Calculations on SrNi2AuGe (space group P4/nmm) with DFT (PBE) yield a largest spin moment on one atom of 0.000 μB.
Calculations on tetragonal Ba$_{2}$MnTeO$_{6}$ (space group I4/mmm, No. 139) with r2SCAN meta-GGA yield a largest spin moment on one atom of 4.470 μB. As measured, Ba2MnTeO6 (Fm-3m) has an ordered moment of 4.34 μB (for Mn, 2.1 K, neutron powder diffraction).
Calculations on monoclinic Mn$_{5}$O$_{8}$ (manganese oxide) (space group C2/m, No. 12) with RPBE yield a largest spin moment on one atom of 4.083 μB. Experiment gives Mn5O8 (C2/m) an ordered moment of 3.8 μB (for Mn, 9 K, neutron powder diffraction).
Calculations on orthorhombic HfNbVTiO$_{8}$ (space group Pmmm, No. 47) with HSE06 hybrid DFT yield a largest spin moment on one atom of 1.417 μB.
Calculations on spinel cadmium thiochromite (space group Fd$\bar{3}$m, No. 227) with LAK yield a largest spin moment on one atom of 3.063 μB. Measurements on it find an ordered moment of 3 μB (normal cubic spinel, single crystal, for Cr, 2 K, SQUID magnetometry).
With PW91, we obtain for perovskite SrVO$_{3}$ (ferromagnetic) (remark: doubtful) a largest spin moment on one atom of 0.350 μB.
With r2SCAN meta-GGA, we obtain for triclinic K$_{2}$Fe$_{2}$Sn$_{2}$O$_{7}$ (potassium iron tin oxide) (space group P$\bar{1}$, No. 2) a largest spin moment on one atom of 3.950 μB.
Calculations on cubic ordered Ba$_{0.5}$Sr$_{0.5}$MnO$_{3}$ (space group Fm$\bar{3}$m, No. 225) with LDA+U (remark: not the ground state) yield a largest spin moment on one atom of 2.992 μB.
With DFT (PBE), we obtain for tetragonal MnCd$_{2}$S$_{3}$ (manganese cadmium sulfide) (space group I$\bar{4}$m2, No. 119) (lattice fixed to that of MnHg$_{2}$S$_{3}$) a largest spin moment on one atom of 4.493 μB.
Calculations on hexagonal barium vanadium trisulfide (space group P6$_{3}$/mmc, No. 194) with HSE06 hybrid DFT yield a largest spin moment on one atom of 1.429 μB.
Calculations on rhombohedral MnBi$_{2}$S$_{4}$ (manganese bismuth sulfide) (space group R$\bar{3}$m, No. 166) with LDA (VWN)+U yield a largest spin moment on one atom of 4.544 μB.
Calculations on monoclinic potassium chromite (space group C2/m, No. 12) with DFT (PBE) yield a largest spin moment on one atom of 2.956 μB.